Simulation summary

ordered KI0.5Br0.5 [P4/mmm, No. 123] | SevenNet-0 (machine-learned potential) | volume 36.8 Å³ per atom
Ni2PCl [P-4m2, No. 115] | WC | volume 14.8 Å³ per atom
TiRuNiIr [P4mm, No. 99] | PET-OMat-S (machine-learned potential) | volume 13.8 Å³ per atom
CaMgPt6O8 [Pm-3] | DFT (PBE) | volume 12.3 Å³ per atom
Fe3CoNi3 [Imm2, No. 44] | DFT (PBEsol) | volume 10.7 Å³ per atom
Ta2O4S [C2/m], at 6 GPa | MACE-MPA-0 (machine-learned potential) | volume 19.9 Å³ per atom
Li6CdGa5 [P3m1, No. 156] | SevenNet-0 (machine-learned potential) | volume 15.9 Å³ per atom
ordered Sn0.4375Si0.5625 [R3m, No. 160], -4.5% biaxial strain in the (0001) plane | GFN1-xTB (tight binding) | volume 25.1 Å³ per atom
NaNbOH3 [P-1, No. 2], at 6 GPa | PET-MAD-S 1.6 (machine-learned potential) | volume 9.6 Å³ per atom
ordered Sn1.5Ge1.5N4 [P-6, No. 174] | PET-MAD-S 1.6 (machine-learned potential) | volume 14.3 Å³ per atom
ordered In0.5Ga0.5Se [R3m, No. 160] | PBE+D3(BJ) | volume 26.7 Å³ per atom
AlVC2 [P6_3mc, No. 186] | PET-OMat-S (machine-learned potential) | volume 11.8 Å³ per atom
titanium monosilicide [Cmmm, No. 65], -2% uniaxial strain along [001] | PET-OMAD-S (machine-learned potential) | volume 14.0 Å³ per atom
Pb5S4Se [R-3m], -0.8% uniaxial strain along [1-100] | DFT (PBE) | volume 27.6 Å³ per atom
cinnabar-type CdTe [P3121], -1.5% biaxial strain in the (10-10) plane | CHGNet 0.3.0 (machine-learned potential) | volume 32.3 Å³ per atom; vs experimental value: unstrained CdTe (F-43m): volume 34.01 Å³/atom (diffraction)
BaSrAsI [R3m] | DFT (PBE) | volume 39.8 Å³ per atom